Simulation summary

As measured, AgAuCl4 (C2/c) has a volume of 24.88 Å³/atom (diffraction). AgAuCl4 [P4/mbm] was studied in rev-vdW-DF2, where its cell volume per atom equals 23.9 Å3/atom.
KAgCrO4 [P-3m1] was studied in r2SCAN+U, where its density equals 4.20 g cm⁻³ and its E_compound − E_competing phases equals 57 meV/atom.
YCuOSe [R-3m] was studied in r2SCAN+rVV10, where its enthalpy of formation equals -2.17 eV/atom.
YIr2P2 [P3121] was studied in r2SCAN meta-GGA, where its enthalpy of formation equals -1.03 eV/atom.
Gd4Pt3Sb2 [Amm2] was studied in GGA-PBE, where its density equals 10.97 g cm⁻³, its E_compound − E_competing phases equals 122 meV/atom, its energy of cohesion equals 5.15 eV/atom and its D(EF) equals 0.79 per eV per atom.
Rb3CrF6 [Fm-3m] was studied in r2SCAN+U+rVV10, where its cell volume per atom equals 18.0 Å3/atom.
Mg3AlBN4 [P2/m] was studied in GGA-PBE, where its cell volume per atom equals 12.0 Å3/atom.
Within r2SCAN meta-GGA, Pd2AgCd [Fm-3m] is found to have a cell volume per atom of 16.5 Å3/atom.
Within GGA-PBE, Cr2ReO6 [P42/mnm] is found to have an enthalpy of formation of -1.80 eV/atom.
Within r2SCAN meta-GGA, KCuTiS3 [Cmcm] is found to have a total magnetic moment per atom of 0.00 μB per atom.
Within r2SCAN meta-GGA, Cs2HgO2 [I4/mmm] is found to have a density of 5.83 g cm⁻³, an E_compound − E_competing phases of -238 meV/atom and an energy of cohesion of 2.66 eV/atom.
Within GGA-PBE, Zr2FeCoSb2 [I-42d] is found to have an enthalpy of formation of -0.60 eV/atom.
Within r2SCAN+rVV10, K3Mg2PbBi3 [P2/c] is found to have a shear modulus μ of 7 GPa and an E of 19 GPa.
Within r2SCAN meta-GGA, WReAlSi3 [P4mm] is found to have a density of 9.90 g cm⁻³, an energy of cohesion of 5.91 eV/atom and a D(EF) of 0.08 per eV per atom.
Within r2SCAN+U, Na2Mn2O(AsO4)2 [Cm] is found to have a theoretical Eg^dir of 1.45 eV.
Experiment gives MnO2 (P42/mnm) a volume of 9.24 Å³/atom (diffraction). MnO2 [Fddd] was studied in r2SCAN meta-GGA, where its cell volume per atom equals 10.4 Å3/atom.
CsLaAl4Si4 [P-3m1] was studied in r2SCAN meta-GGA, where its enthalpy of formation equals -0.27 eV/atom.
Within r2SCAN meta-GGA, NaLa2TaO6 [I4/m] is found to have a cell volume per atom of 13.4 Å3/atom.
Within r2SCAN meta-GGA, SrBeSi2N4 [P-62c] is found to have a density of 3.60 g cm⁻³, an E_compound − E_competing phases of -49 meV/atom and an energy of cohesion of 5.70 eV/atom.
ScZrVF9 [P2/m] was studied in r2SCAN+U, where its cell volume per atom equals 18.4 Å3/atom.
CaLaNiO4 [I4mm] was studied in r2SCAN+rVV10 (remark: the magnetic order is undecided), where its total magnetic moment per atom equals 0.14 μB per atom.
Within HSE06 hybrid DFT, Na2AgBi [Cmcm] is found to have a theoretical E_gap of 0.81 eV.
When BaUO3 (cubic perovskite, Pm-3m) is measured, the density is 8.25 g/cm³. BaUO3 [Imma] was studied in r2SCAN meta-GGA, where its density equals 8.15 g cm⁻³, its E_compound − E_competing phases equals -37 meV/atom and its energy of cohesion equals 6.62 eV/atom.
Sr2IrH5 [P4/nmm] was studied in r2SCAN meta-GGA, where its electronic part of the relative permittivity at the r²SCAN level equals 5.87.